GW (G0W0@r²SCAN) gives tetragonal MgBeSi₂P₄ in I4̄, No. 82 a computed lowest direct bandgap of 2.23 eV, a QP renormalization factor Z_VBM of 0.77 and a spectral weight of the quasiparticle peak at the CBM of 0.80.
r2SCAN predicts that monoclinic Au₂(Se₂O₅)(SeO₃)₂ in C2/c, No. 15 has a band-gap shift per unit pressure of 52.8 meV/GPa, a computed dE_g/d ln V of -1.20 eV and a bulk modulus B of 22.6 GPa.
r²SCAN shifted to the HSE06 gap gives MgInAlO4 in P4122 a long-wavelength limit of the optical refractive index n∞ of 1.82, an electronic part of the relative permittivity (εel) of 3.30, a 589 nm refractive index of 1.85, a birefringence Δn at long wavelengths of 0.002, a Δn(589 nm) of 0.001 and an Abbe no. of 34.
r2SCAN gives recoil-free γ-ray resonance absorption by tin-119 in hexagonal Ta₆MnSn₂ in P6̄2m, No. 189 a δ(Sn) relative to CaSnO₃ or SnO₂ of 1.51 mm/s, a Sn quadrupole splitting of -0.83 mm/s, a Vzz(Sn) of 10.1 ×10²¹ V/m² and an asymmetry parameter of the electric field gradient at Sn of 0.00.
r2SCAN predicts that BaSeO4 in I41/a has a mean atomic volume of 15.9 Å³/atom. Measurements on BaSeO4 (Pnma) find a volume of 15.63 Å³/atom (293 K, diffraction).
r²SCAN+U predicts that triclinic Ca₂Cu(Te₂O₄F₂)(TeO₃)₂ in P1̄, No. 2 has a computed band gap of 2.49 eV.
r²SCAN+rVV10 gives Cs2KLuCl6 in Fm-3m a mean atomic volume of 33.0 Å³/atom.
r2SCAN predicts that rhombohedral CsSr₂AtO₆ in R3, No. 146 has an energy spacing of the two uppermost valence bands of 0.03 eV.
r2SCAN predicts that tetragonal HfCuGe₂ in P4/nmm, No. 129 has a number of 4p electrons per germanium atom in filled states of 2.9 and a DOS-weighted average of E − EF over occupied Ge 4p states of -3.35 eV.
r2SCAN gives tetragonal MgIr₄B₄ in P4₂/nmc, No. 137 a ħω_p (intraband, unscreened) of 3.94 eV, a lowest principal unscreened plasma frequency of 3.30 eV, an αs (opaque sample) of 48 %, a T_lum (film thickness 10 nm) of 22 %, a spectral width of the hyperbolic regime of 0.00 eV and a mean imaginary part of the interband dielectric function from 800 to 2500 nm of 23.
r2SCAN predicts that orthorhombic FeCo₇ in Fmmm, No. 69 has an ε2^inter(0.5 eV) of 54, an ε2^inter(0.75 eV) of 38, an ε2^inter(1 eV) of 26, an ε2^inter(1.25 eV) of 22, an ε2^inter(1.5 eV) of 22 and an ε2^inter(2 eV) of 22.
r²SCAN+U+rVV10 predicts that triclinic RbTl₂MnBr₆ in P1, No. 1 has a me* (DOS) of 2.2 m0, a CB effective density of states at 300 K of 8.3e+19 cm⁻³, a CB1–CB2 separation within the CBM spin channel of 0.08 eV, an energy separation to the opposite-spin conduction band minimum of 2.79 eV, a mh* of 2.6 m0 and a hole density-of-states effective mass of 1.7 m0.
r2SCAN gives tetragonal TiTaGe₂As₂ in P4mm, No. 99 a number of 4p electrons per germanium atom in filled states of 2.8, a number of 4s electrons per arsenic atom in filled states of 1.6, a DOS-weighted average of E − EF over occupied As 4s states of -11.11 eV, a number of 4p electrons per arsenic atom in filled states of 3.5 and a DOS-weighted average of E − EF over occupied As 4p states of -3.36 eV.
r²SCAN+rVV10 gives rhombohedral RbNa₂PuBr₆ in R3, No. 146 an enthalpy of formation of -1.87 eV per atom.
r²SCAN+rVV10 gives CrTeS4 in P2/m a plasma energy ħω_p of 0.33 eV, a root-mean-square Fermi velocity of 1.22 ×10⁵ m/s, a ρ·λ of 705 ×10⁻¹⁶ Ω m², a ħω_p,min of 0.11 eV, a largest principal plasma frequency of 0.47 eV and a figure of merit ρλ along the optimal transport axis of 378 ×10⁻¹⁶ Ω m².
r2SCAN gives tetragonal NbVMn₂ in P4/mmm, No. 123 a CIELAB lightness L* of 75, a colour parameter a* of 2, a CIELAB b* of -2 and a CIELAB chroma C* of 3.